DFT results

According to r2SCAN+rVV10, Cu2Se in Pca21 has a volume of 16 Å³/atom. In experiments on Cu2Se (F-43m), the volume is 16.60 Å³/atom (diffraction).
According to r2SCAN+U, FeTlO2 in #160 has a volume of 14 Å³/atom.